Computed values

1. Li3Tl2Br5 (C2/m), +0.5% biaxial strain in the (001) plane: DFT (PBEsol) (remark: without LO-TO splitting) top zone-centre optical mode 341 cm-1
2. Ca<sub>3</sub>Ag (Pm-3m, #221): HSE06 hybrid DFT average DOS within approximately ±0.2 eV of the Fermi level 0.723 states/eV per atom, average Fermi velocity 3.836 10⁵ m/s
3. RuAsTe (P2<sub>1</sub>/c, #14), +1.8% shear strain between [100] and [010]: HSE06 hybrid DFT ⟨d<sub>NN</sub>⟩ 2.491 Å, minimum first-shell distance around Te 2.633 Å, maximum distance from Te to its first-shell neighbors 2.686 Å
4. Ti2CrN (R-3m), on the lattice of Zr2CrN: r2SCAN-L magnetic moment 1.05 μB per atom
5. Mn<sub>2</sub>CoSn (F-43m, #216), +2% biaxial strain in the (111) plane, other dimensions held: DFT (PBEsol) (remark: doubtful; without LO-TO splitting) top zone-centre optical mode 236 cm-1
6. ZnPbAs2 (R3m): r2SCAN meta-GGA (remark: metallic, and in good metals electrons carry most of the heat; the lattice part leaves out scattering by electrons, so may be too high) lowest Γ-point phonon frequency excluding acoustic modes (imaginary reported as negative) 38.66 cm-1, average lattice thermal conductivity at 300 K 11.72 W/m·K, phonon thermal conductivity perpendicular to the c-axis at 300 K 13.92 W/m·K, isotopically pure lattice thermal conductivity κ<sub>pure</sub> at 300 K, averaged over x, y and z 11.85 W/m·K
7. BaSc<sub>2</sub>Mg (Fm-3m, #225): vdW-DF3-opt2 formation energy 0.33 eV atom⁻¹
8. Rh<sub>2</sub>CdHg<sub>3</sub> (Cmmm, #65), -1.5% uniaxial strain along [010]: DFT (PBEsol) atomic volume 17.4 Å³/atom
9. IrPdSi<sub>2</sub> (Pmn2<sub>1</sub>, #31): vdW-DF average DOS within approximately ±0.2 eV of the Fermi level 0.191 states/eV per atom
10. Be<sub>3</sub>MgCd<sub>2</sub>Se<sub>6</sub> (C2, #5): r2SCAN meta-GGA ε(0) 8.9
11. Zr2AgAl3 (R-3m): DFT (PBEsol) (remark: without LO-TO splitting) top zone-centre optical mode 459 cm-1
12. RbKAgAs (P2<sub>1</sub>/m, #11): DFT (PBEsol) atomic volume 30.4 Å³/atom
13. HfTa<sub>2</sub>Al<sub>4</sub> (I4/mmm, #139): DFT (PBEsol) (remark: doubtful: the average over energy may be far from the value at the Fermi level itself, and can even change the other way) average DOS within approximately ±0.2 eV of the Fermi level 0.326 states/eV per atom
14. ZrTiPd (P4/nmm, #129), -0.8% biaxial strain in the (001) plane: r2SCAN meta-GGA strain along the (001) plane normal 1.325 %
15. CuAl4 (R-3m): HSE06 hybrid DFT formation energy -0.05 eV atom⁻¹
16. Na<sub>2</sub>TlBiI<sub>3</sub>Br<sub>3</sub> (P1, #1): r2SCAN meta-GGA formation energy -1.21 eV atom⁻¹
17. MnGe (manganese monogermanide) (P6/mmm, #191): HISS calculated bandgap energy 0.00 eV [observed: MnGe (P213): band gap = 0 eV (a metal, no gap)]
18. Ti<sub>2</sub>NbAl<sub>3</sub> (P-6m2, #187): r2SCAN meta-GGA ab-plane electron-phonon resistivity at 300 K 35.38 μΩ cm, phonon contribution to the c-axis resistivity at 300 K 147.0 μΩ cm, λ 0.854, 300 K electron mean free path 2.432 nm
19. delafossite AgAlO2 (R-3m), at 12 GPa: DFT-LDA atomic volume 10.1 Å³/atom [observed: AgAlO2 (P63/mmc) at ambient pressure: volume = 11.09 Å³/atom (diffraction)]
20. KNbO<sub>3</sub> (potassium niobate) (P4mm, #99), -1.5% uniaxial strain along [001]: DFT (PBEsol) strain energy 1.326 meV per atom, uniaxial stress (tension positive) -2.370 GPa
21. Ti3PdAg2 (P4/mmm): HSE06 hybrid DFT calculated bandgap energy 0.00 eV
22. Ga<sub>2</sub>AlPSb<sub>2</sub> (P3m1, #156): optB88-vdW average DOS within approximately ±0.2 eV of the Fermi level 0.055 states/eV per atom
23. HgAlSI (P3m1, #156): HSE06+D3 theoretical density 5.239 g cm⁻³, ⟨d<sub>NN</sub>⟩ 2.725 Å, lattice parameter a 3.753 Å, unit cell dimension c 10.05 Å, average distance from the I site to its first coordination shell 2.444 Å
24. Cs3HF2 (P-3m1): r2SCAN meta-GGA ε(0) 8.5